Simulation summary

With r2SCAN, we obtain for gadolinium oxide (Gd2O3) (C2/m) (remark: without LO-TO splitting) a top zone-centre optical mode of 605 cm^-1. Experiment gives Gd2O3 (Ia-3) a highest zone-centre phonon of 569 cm⁻¹ (powder, Raman).
With r2SCAN, we obtain for the (0001) surface of Sc6AlB8O3 (P-3m1) a surface energy γ of 1.60 J m-2.
Calculations on Nd2GeSe (P4/mmm) with r2SCAN yield a λ × mean-squared phonon energy of 43 meV² and a logarithmic moment ω_log of the Eliashberg spectral function at the r2SCAN level of 15.3 meV.
With strained cells' stresses (r2SCAN), we obtain for Ra2HgSn (Fm-3m) (temperature: 600, bands: hse06, carriers: holes, doping: 19) a longitudinal elastic stiffness given to AMSET of 48 GPa.
Calculations on ScTiCN (P4/mmm) with r2SCAN yield a volume per atom of 10.8 Å3/atom.
Calculations on ZnWNF5 (P4) with r2SCANh yield a low-frequency dielectric constant of 6.8.
With HSE06 with independent particles, we obtain for Ba2ZrTeO6 (Fm-3m) (wavelength: 589) an α at 589 nm based on the HSE06 electronic structure of 0 per μm, an independent-particle optical dielectric constant from the HSE06 band structure of 4.84 and an Abbe number from the HSE06 band structure of 13.8.
Calculations on Li2PtAs (F-43m) with r2SCAN yield a formation enthalpy of -0.70 eV atom⁻¹.
With a fit to the RPA's screening (on r2SCAN's bands), we obtain for BaGeSi (Pmn2_1) an inverse screening length of 1.16 Å⁻¹.
Calculations on RuS2 (Pnnm) with r2SCAN yield a volume per atom of 15.4 Å3/atom. In the lab, RuS2 (Pa-3) shows a volume of 14.72 Å³/atom (diffraction).
Calculations on Ti2Nb2In (I4/mmm) with r2SCAN yield a calculated energy gap of 0.00 eV.
Calculations on NaRaH3 (Imma) with HSE06 yield a calculated direct gap E_g^dir of 3.24 eV.
With HSE06, on the structure from r2SCAN+U, of the electrons alone, at long wavelengths, we obtain for Fe2TiO5 (Cmcm) an optical index n of 2.276 and a refractive index anisotropy (Δn) of 0.046. Experiment gives it a refractive index of 2.39 (pseudobrookite, at 589 nm).
With Boltzmann equation in r2SCAN+rVV10, we obtain for InSiAs (Imm2) a coherence fraction κ_C/(κ_P + κ_C) at 300 K in vdW-corrected r2SCAN of 0.00 %, a κ_ph anisotropy ratio (max/min, 300 K, r2SCAN-BTE) of 1.55, a lattice thermal conductivity along the least conductive direction at 300 K (BTE, r2SCAN) of 14.40 W/mK, a mean fractional phonon linewidth ⟨Γ/ω⟩ at T = 300 K from vdW-corrected r²SCAN of 0.6 % and a direction-averaged lattice contribution to the thermal conductivity at 300 K from Boltzmann transport theory at the r2SCAN level of 17.94 W/mK.
Calculations on Cs7Ag3 (P-3m1) with PBEsol yield a formation enthalpy of 0.05 eV atom⁻¹.
Calculations on Li2Pt2As (C2/c) with r2SCAN yield an electrical resistivity due to phonon scattering at 300 K in the direction of highest conductivity, calculated with r²SCAN of 12.94 μΩ-cm.